Calculated properties

We ran r2SCAN on WRu2Co (space group P4/mmm) and found that its calculated band gap is 0.0 eV.
When AuPtCd₂Pb₂ (space group No. 22) is calculated with AM05, the calculated band gap is 0.0 eV.
We ran HSE06 on half-Heusler ScPdSb (space group No. 216) and found that its calculated band gap is 0.5 eV. Experiment gives it a band gap of 0.23 eV.
We ran HSE06@PBE on wurtzite GaN (space group P63mc) (+2% biaxial strain in the (0001) plane) and found that its calculated band gap is 2.9 eV. Experimentally, unstrained GaN (P63mc) has a band gap of 3.39 eV (300 K).
We ran GW (G0W0@PBEsol) on cubic boron arsenide (space group No. 216) and found that its calculated band gap is 1.8 eV. In the lab, it shows a band gap of 1.82 eV (zincblende).
We ran GW (G0W0@PBE) on aluminum antimonide (space group No. 216) and found that its calculated band gap is 1.7 eV. As measured, it has a band gap of 1.62 eV (zincblende).
When normal spinel magnesium gallate (-2% biaxial strain in the (001) plane) is calculated with PBE, the calculated band gap is 2.9 eV.
When BaSrTi2O6 (space group I4mm) (+1% uniaxial strain along [100]) is calculated with PBEsol, the calculated band gap is 1.8 eV. In experiments on Ba0.5Sr0.5TiO3 (alloy, Pm-3m), the optical gap is 3.96 eV (film).
We ran r2SCAN+rVV10 on ZrWMo2Se2Te6 (space group Pm) (at 8 GPa) and found that its calculated band gap is 0.0 eV.
We ran PBE0@PBE on RbPb₂I₅ (space group No. 140) (at 4 GPa) and found that its calculated band gap is 3.0 eV.
When elpasolite CLLC (+2.25% shear strain between [001] and [110]) is calculated with HSE06, the calculated band gap is 6.3 eV.
When WMnO₄ (space group No. 65) is calculated with revPBE, the calculated band gap is 0.0 eV.
We ran SCAN on GeSi2 (space group I-4m2) (+0.5% biaxial strain in the (001) plane) and found that its calculated band gap is 0.7 eV.
When CdSn₃O₄ (space group No. 99) is calculated with HSE06@PBE, the calculated band gap is 0.9 eV.
When TiO2-II (space group Pbcn) (at 6 GPa) is calculated with B3LYP, the calculated band gap is 4.6 eV. In the lab, TiO2 (Pbcn) shows a band gap of 3.18 eV (powder, nanostructure, valence-loss EELS and UV-VIS diffuse reflectance).
We ran PBEsol on RuCoSi4 (space group R-3m) (at 10 GPa) and found that its calculated band gap is 0.0 eV.